Q: What does PBEsol give for yttrium orthoaluminate (YAlO<sub>3</sub>) [R32] (+2.4% uniaxial deformation along [1-100], cell otherwise fixed)?
A: The mean distance to the nearest neighbour is 2.013 Å, the shortest distance from Al to its first shell of neighbours is 1.962 Å and the longest distance from Al to its first shell of neighbours is 2.015 Å.

Q: What does MACE-MPA-0 (machine-learned potential) give for Ba<sub>4</sub>GeSeTe<sub>4</sub> [R3m]?
A: The lowest optical phonon at the zone centre (negative if imaginary) is -76.93 cm⁻¹.

Task: estimate the PBEsol result for TiWO5 [Pm].
Answer: mean electron mass 0.67 electron masses

Q: What does LDA give for an atomically thin sheet of zirconium diselenide (ZrSe<sub>2</sub>) (remark: doubtful: the gap is so narrow that the bands may be inverted)?
A: The mean electron mass is 0.31 electron masses.

Task: estimate the PBE result for MgPb<sub>3</sub>Se<sub>4</sub> [R-3m] (remark: without LO-TO splitting).
Answer: top optical phonon 220 cm⁻¹

Task: estimate the LDA result for PdRb<sub>2</sub>Te<sub>2</sub> [Immm] ((001) in-plane biaxial strain of +3%, no out-of-plane cell relaxation).
Answer: energy relative to the unstrained cell 12.71 meV/atom and mean in-plane stress, positive in tension 2.079 GPa

Q: What does PBE+D3(BJ) give for silver antimony sulfide (AgSbS<sub>2</sub>) [R-3m] (remark: without LO-TO splitting)?
A: The top optical phonon is 250 cm⁻¹.

Q: What does PBEsol give for GaIn<sub>3</sub>As<sub>4</sub> [Pmm2] (-1% equibiaxial strain in (001))?
A: The longest distance from Ga to its first shell of neighbours is 2.499 Å and the strain normal to the (001) plane is 1.071 %.

Task: estimate the PBEsol result for Sn<sub>2</sub>Zn<sub>2</sub>P<sub>3</sub>As [C2] (-1% equibiaxial strain in (010)).
Answer: lattice constant a 12.60 Å, lattice constant b 5.725 Å, lattice constant c 5.624 Å, density 4.904 g/cm³, mean distance to the nearest neighbour 2.401 Å and shortest distance from P to its first shell of neighbours 2.347 Å

Task: estimate the PBEsol result for Sn<sub>2</sub>Ge<sub>3</sub>SiN<sub>8</sub> [Cm] (-2.4% [001] uniaxial strain).
Answer: lattice constant a 10.30 Å, lattice constant b 5.935 Å, lattice constant c 5.857 Å, density 6.650 g/cm³, mean distance to the nearest neighbour 1.936 Å and shortest distance from N to its first shell of neighbours 1.880 Å

Q: What does PBE give for VP<sub>2</sub>O<sub>7</sub> [P2<sub>1</sub>] (+2.4% equibiaxial strain in (100))?
A: The net moment is 0.10 μB per atom.

Task: estimate the r2SCAN result for SnGe [Imm2] (+1% biaxial strain in the (010) plane).
Answer: volume 29.2 Å³ per atom

Q: What does HSE06@PBE give for AlGaAs<sub>2</sub> [Cm] (-0.75% [100] uniaxial strain)?
A: The calculated smallest direct gap is 1.797 eV.

Q: What does MACE-MPA-0+D3(BJ) (machine-learned potential) give for Al<sub>2</sub>GaLuO<sub>6</sub> [R3]?
A: The shear modulus (Hill average) is 95.11 GPa, the Young's modulus (Hill average) is 246.6 GPa, the elastic constant C11 is 362.8 GPa, the elastic constant C12 is 171.8 GPa, the elastic constant C13 is 116.5 GPa and the elastic constant C33 is 300.3 GPa.

Task: estimate the r2SCAN result for RhHfGe [P-62m] (-1% equibiaxial strain in (0001)).
Answer: strain normal to the (0001) plane 1.173 %

Q: What does PET-MAD-S 1.6 (machine-learned potential) give for YB6 [Pm-3m]?
A: The lowest optical phonon at the zone centre (negative if imaginary) is 68.14 cm⁻¹.

Task: estimate the MACE-MPA-0 (machine-learned potential) result for Ti<sub>2</sub>HfSiO<sub>8</sub> [C2/m].
Answer: bulk modulus 215 GPa

Q: What does r2SCAN give for selenium (Se) [C2/m] (remark: doubtful: the k-mesh, or the interpolation on it, may be too coarse)?
A: The density of states within about 0.2 eV of the Fermi level is 0.114 states/eV per atom.

Q: What does PBE give for NaICl<sub>2</sub> [R-3m]?
A: The volume is 31.7 Å³ per atom.

Q: What does PBEsol give for PbTi2SnO6 [P4/mmm]?
A: The volume is 12.0 Å³ per atom.

Task: estimate the SCAN result for lanthanum scandate (LaScO<sub>3</sub>) [R-3c] (pressure: 4 GPa).
Answer: calculated smallest direct gap 4.675 eV
In the lab, LaScO3 (Pnma) at ambient pressure shows a band gap of 6.0 eV (onset of optical conductivity).

Q: What does PBE give for AlInPSb [Pmm2]?
A: The volume is 27.8 Å³ per atom.

Q: What does AM05 give for perovskite rubidium manganese fluoride (-1% equibiaxial strain in (001))?
A: The volume is 15.0 Å³ per atom.

Q: What does PBEsol give for Pt<sub>4</sub>MoTi [F-43m]?
A: The energy of formation is -0.13 eV per atom.